Simulation summary

At the HSE06@PBE level, monoclinic Al$_{2}$As$_{5}$GaIn$_{2}$ (space group Cm) shows a calculated width of the largest electronic gap close to E$_{F}$ of 0.878 eV and a calculated E$_{LUMO}$ − E$_{HOMO}$ of 0.878 eV.
At the HSE06@PBE level, a neutral Ge-on-Si antisite (site 1 of 2) in SnGeSiN4 (space group Pm) (28-atom cell) (remark: doubtful) shows a calculated width of the largest electronic gap close to E$_{F}$ of 2.919 eV.
According to HSE, orthorhombic ordered W$_{0.25}$Mo$_{0.75}$Te$_{2}$ (space group Pmm2) has a calculated width of the largest electronic gap close to E$_{F}$ of 1.179 eV and a calculated E$_{LUMO}$ − E$_{HOMO}$ of 1.179 eV.
According to optB88-vdW, a neutral S$_{i}$ center in monoclinic PdPtSSe$_{3}$ (space group P2$_{1}$) (24-atom cell) has a calculated width of the largest electronic gap close to E$_{F}$ of 0.380 eV and a calculated E$_{LUMO}$ − E$_{HOMO}$ of 0.380 eV.
According to HSE06@PBE, trigonal H$_{4}$Mg$_{3}$O$_{5}$ (space group P-3m1) has a calculated width of the largest electronic gap close to E$_{F}$ of 6.019 eV and a calculated E$_{LUMO}$ − E$_{HOMO}$ of 6.019 eV.
At the r2SCAN+rVV10 level, a neutral Te vacancy (3-fold site) in Sb4Se3Te3 (space group P-1) (30-atom cell) shows a calculated width of the largest electronic gap close to E$_{F}$ of 0.223 eV and a calculated E$_{LUMO}$ − E$_{HOMO}$ of 0.223 eV. When undoped Sb2Se1.5Te1.5 (alloy) is measured, the optical gap is 0.09 eV (optical properties).
At the r²SCAN level, an As$_{Sn}$ center in tetragonal ordered Si$_{0.5}$Ge$_{0.25}$Sn$_{0.25}$ (space group P-4m2) (1 in 8) shows a calculated width of the largest electronic gap close to E$_{F}$ of 0.429 eV and a calculated E$_{LUMO}$ − E$_{HOMO}$ of 0.000 eV.
According to GGA-PBE, SiGe3N4O2 (space group P1) has a calculated width of the largest electronic gap close to E$_{F}$ of 3.420 eV and a calculated E$_{LUMO}$ − E$_{HOMO}$ of 3.420 eV.
According to revPBE+D3(BJ), a neutral Te$_{S}$ center in trigonal Cd$_{3}$Mg$_{3}$S$_{3}$SeTe$_{2}$ (space group P31m) (36-atom cell) has a calculated width of the largest electronic gap close to E$_{F}$ of 1.225 eV and a calculated E$_{LUMO}$ − E$_{HOMO}$ of 1.225 eV.
According to HSE, cubic Cl$_{6}$CsKTe (space group F-43m) has a calculated width of the largest electronic gap close to E$_{F}$ of 3.571 eV and a calculated E$_{LUMO}$ − E$_{HOMO}$ of 3.571 eV.
According to SCAN, Cd substituting for Al in rhombohedral LaAlO3 (space group R-3c) (1 in 8) has a calculated width of the largest electronic gap close to E$_{F}$ of 4.580 eV and a calculated E$_{LUMO}$ − E$_{HOMO}$ of 0.000 eV. In experiments on undoped LaAlO3 (R-3c), the band gap is 5.6 eV (single crystal, optical measurement).
According to r²SCAN, a neutral Pb interstitial in MgPb3Se4 (space group R-3m) (32-atom cell) has a calculated width of the largest electronic gap close to E$_{F}$ of 0.299 eV and a calculated E$_{LUMO}$ − E$_{HOMO}$ of 0.299 eV.
According to HSEsol, rhombohedral ordered Mg$_{0.25}$Zn$_{0.75}$O (space group R-3m) has a calculated width of the largest electronic gap close to E$_{F}$ of 3.092 eV and a calculated E$_{LUMO}$ − E$_{HOMO}$ of 3.092 eV. When Mg0.25Zn0.75O (alloy, wurtzite, P63mc) is measured, the band gap is 3.8 eV (film, 300 K, optical absorption).
At the HSE06@PBE level, monoclinic GeN$_{2}$OSi (space group P2$_{1}$) shows a calculated width of the largest electronic gap close to E$_{F}$ of 5.161 eV and a calculated E$_{LUMO}$ − E$_{HOMO}$ of 5.161 eV.
According to PBE+D3, Ga4PAs3 (space group Amm2) has a calculated width of the largest electronic gap close to E$_{F}$ of 0.934 eV and a calculated E$_{LUMO}$ − E$_{HOMO}$ of 0.934 eV. Measurements on Ga4PAs3 (alloy, F-43m) find a band gap of 1.72 eV (film, photoluminescence).
At the GGA-PBEsol level, a Mg$_{Sc}$ center in monoclinic InN$_{6}$Sc$_{2}$Y$_{3}$ (space group P2/m) (1 in 4) shows a calculated width of the largest electronic gap close to E$_{F}$ of 0.697 eV and a calculated E$_{LUMO}$ − E$_{HOMO}$ of 0.000 eV.
At the HSE06@PBE level, a neutral V$_{Al}$ center in hexagonal AlBBaF$_{2}$O$_{3}$ (space group P-62c) (48-atom cell) shows a calculated width of the largest electronic gap close to E$_{F}$ of 5.295 eV, a calculated E$_{LUMO}$ − E$_{HOMO}$ of 1.907 eV, a total spin moment per cell of 3 μ_B and a largest single-site spin moment (m$_{max}$) of 0.424 μ_B. In experiments on undoped AlBBaF2O3 (P-62c), the optical gap is 7.52 eV (UV absorption edge).
According to LDA, As substituting for Te (next to 3 Cd and 1 Mg) in MgCdTe2 (space group R3m) (under +0.75% of biaxial strain in the (0001) plane ({111} on the underlying cubic axes), 1 in 14) has a calculated width of the largest electronic gap close to E$_{F}$ of 0.970 eV and a calculated E$_{LUMO}$ − E$_{HOMO}$ of 0.000 eV.
According to HSE, a neutral N interstitial in wurtzite InN (space group P63mc) (36-atom cell) (remark: doubtful: the moment doesn't fit the electron count, so bands are partly filled on this k-mesh) has a calculated width of the largest electronic gap close to E$_{F}$ of 0.554 eV, a calculated E$_{LUMO}$ − E$_{HOMO}$ of 0.000 eV, a total spin moment per cell of 1.25 μ_B and a largest single-site spin moment (m$_{max}$) of 0.306 μ_B. When undoped InN (wurtzite, P63mc) is measured, the band gap is 0.69 eV (0 K).
At the HSE level, tetragonal AlGa$_{2}$N$_{4}$Sc (space group P-42m) shows a calculated width of the largest electronic gap close to E$_{F}$ of 3.665 eV and a calculated E$_{LUMO}$ − E$_{HOMO}$ of 3.665 eV.
At the HSE06@PBE level, tetragonal AsIn$_{3}$P$_{2}$ (space group I-4m2) shows a calculated width of the largest electronic gap close to E$_{F}$ of 0.922 eV and a calculated E$_{LUMO}$ − E$_{HOMO}$ of 0.922 eV.
At the GFN1-xTB (tight binding) level, a neutral Ge-on-Si antisite (next to 3 Ge and 1 Si) in SiGe (space group Cm) (36-atom cell) shows a calculated width of the largest electronic gap close to E$_{F}$ of 0.316 eV and a calculated E$_{LUMO}$ − E$_{HOMO}$ of 0.316 eV. Experimentally, Si0.5Ge0.5 (alloy, amorphous) has an optical gap of 1.45 eV (film, hydrogenated a-Si,Ge:H, about 50 at.% Ge, glow discharge, Tauc plot).
At the r²SCAN level, GeLaO₅Y (space group Pc, monoclinic) shows a calculated width of the largest electronic gap close to E$_{F}$ of 4.653 eV and a calculated E$_{LUMO}$ − E$_{HOMO}$ of 4.653 eV.
According to PBE+D3(BJ), a Br$_{S}$ center in trigonal Ga$_{2}$In$_{2}$SSe$_{3}$ (space group P3m1) (1 in 4) (remark: doubtful: the moment doesn't fit the electron count, so bands are partly filled on this k-mesh) has a calculated width of the largest electronic gap close to E$_{F}$ of 0.302 eV and a calculated E$_{LUMO}$ − E$_{HOMO}$ of 0.000 eV.